First-principles data

DFT-r2SCAN gives the lanthanum silver silicide LaAgSi [I41md] a volume of 24 Å³ per atom.
DFT-r2SCAN predicts that tetragonal BiOCl [P4/nmm] has a volume of 19 Å³ per atom. When it is measured, the volume is 18.59 Å³/atom (diffraction).
HSE06+D3 gives MgSnI4 [C2/m] a volume of 36 Å³ per atom.
DFT-PBEsol predicts that AcAl11GeO17N2 [Cmc21] has a volume of 9 Å³ per atom.
vdW-DF-cx gives BaHF [P-62m] a volume of 18 Å³ per atom.
DFT-r2SCAN predicts that the potassium palladium germanide K2Pd3Ge [R-3m] has a volume of 20 Å³ per atom.
optB86b-vdW predicts that Mg2OCl2 [R-3m] has a volume of 16 Å³ per atom.
DFT-r2SCAN gives LiMgPtSn [F-43m] a volume of 17 Å³ per atom. As measured, LiMgPtSn (F-43m) has a volume of 16.36 Å³/atom (diffraction).
DFT-r2SCAN predicts that LaCuBi2 intermetallic [Cmcm] has a volume of 29 Å³ per atom.
DFT-r2SCAN predicts that Ru4AlSi3 [P4/mmm] has a volume of 13 Å³ per atom.
DFT-PBE gives TiCoGa4Ge [P4/mmm] a volume of 16 Å³ per atom.
DFT-r2SCAN predicts that silicon disulfide [Pmna] has a volume of 24 Å³ per atom. Experiment gives SiS2 (I-42d) a volume of 21.34 Å³/atom (diffraction).